Calculated properties

DFT-PBE run on PtAgCu2 (space group I-4m2) finished: E_f = 0.01 eV/atom
DFT-PBEsol run on LaPb3 (space group Pm-3m) finished: E_f = -0.49 eV/atom; vs observed: formation enthalpy -229.3 kJ/mol (300 K, direct isoperibol calorimetry)
PET-OMAD-S (machine-learned potential) run on Ta6SnSb (space group Pm-3) finished: E_f = -0.12 eV/atom
DFT (r2SCAN) run on VWC (space group Pmn2₁) finished: E_f = -0.39 eV/atom
revPBE run on WTaC₂ (space group Pmm2) (remark: doubtful: it includes the strain energy of another functional's geometry) finished: E_f = -0.19 eV/atom
PET-OMat-S (machine-learned potential) run on CaCu₂Sb₂ (space group P3̄m1) finished: E_f = -0.29 eV/atom
DFT (LDA) run on CaPd₂P₂ (space group I4/mmm) finished: E_f = -0.94 eV/atom
DFT-PBEsol run on HfZrC₂ (space group P4/nmm) finished: E_f = -0.97 eV/atom
DFT (LDA) run on LiBeP (space group P4/nmm) finished: E_f = -0.62 eV/atom
DFT (r2SCAN) run on Au₄BiPb (space group F4̄3m) finished: E_f = -0.03 eV/atom
DFT (r2SCAN) run on HfTiSi4 (space group F222) finished: E_f = -0.48 eV/atom
DFT-PBEsol run on Na₂F (space group P3̄m1) finished: E_f = -1.71 eV/atom
DFT-PBE run on NbSiC₂ (space group P4̄m2) finished: E_f = 0.21 eV/atom
DFT-PBE run on In₃STe₂ (space group P3̄m1) finished: E_f = -0.32 eV/atom
AM05 run on A15 Nb₃Sn (remark: doubtful: it includes the strain energy of another functional's geometry) finished: E_f = -0.22 eV/atom; vs observed: NbSn0.3333 (alloy, Pm-3n): formation enthalpy -21.59 kJ/mol (298 K, Knudsen effusion mass spectrometry at high temperature)
DFT (r2SCAN) run on TiNbMoAl (space group F4̄3m) finished: E_f = -0.29 eV/atom